Calculated properties

HSEsol run on orthorhombic ordered W0.5Mo0.5S2 in Cmm2, orthorhombic, two-dimensional (2D) nanosheet, 3 layers finished: calculated E_g = 1.64 eV [lab value: W0.5Mo0.5S2 (alloy, P63/mmc): band gap 2.2 eV (1 layer, 300 K, scanning tunnelling spectroscopy)]
HSE12 run on rhombohedral CaLaPTe in R3m, rhombohedral, (11-20) slab, 6.5 Å film finished: calculated E_g = 1.41 eV
HSE06 run on monoclinic Ag2CdSnTeS2Se in Cm, monoclinic finished: calculated E_g = 0.81 eV
PBEsol run on PtNiCu2Al6 in Cm, (010) surface, 6.2 Å film finished: calculated E_g = 0.00 eV
rMS-RPBEl run on orthorhombic GaAl3BAs5 in Imm2, orthorhombic, (010) slab, 7.7 Å film finished: calculated E_g = 0.66 eV
rev-vdW-DF2 run on monoclinic Zr2TaSe5Te in Cm, monoclinic, two-dimensional (2D) nanosheet, 2 layers finished: calculated E_g = 0.00 eV
HISS+SOC run on orthorhombic Ca2IrPtSn4 in Amm2, orthorhombic finished: calculated E_g = 0.00 eV
optB86b-vdW run on tetragonal Y3Pt2Ni in P4/mmm, tetragonal finished: calculated E_g = 0.00 eV
HSE06 run on Sc2RuZn2 in I4/mmm, (110) surface, 9.1 Å film finished: calculated E_g = 0.00 eV
HSE12 run on orthorhombic Ca3Al2Si2 in Immm, orthorhombic, (100) slab, 10.2 Å film finished: calculated E_g = 0.00 eV
PBEsol run on monoclinic GaAlAsSb in Cm, monoclinic, (010) slab, 13.3 Å film finished: calculated E_g = 0.00 eV
WC run on GaIn4As2Sb3 in Cm finished: calculated E_g = 0.00 eV
HISS run on orthorhombic NbW6Mo5 in Immm, orthorhombic finished: calculated E_g = 0.00 eV
r2SCAN run on tetragonal RhNi4 in I4/m, tetragonal, (100) slab, 8.4 Å film finished: calculated E_g = 0.00 eV
HSE06 run on tetragonal Sc5Zn4Al in P4/mmm, tetragonal finished: calculated E_g = 0.00 eV
r2SCAN run on monoclinic ordered Hf0.625Ti0.375C in C2/m, monoclinic finished: calculated E_g = 0.00 eV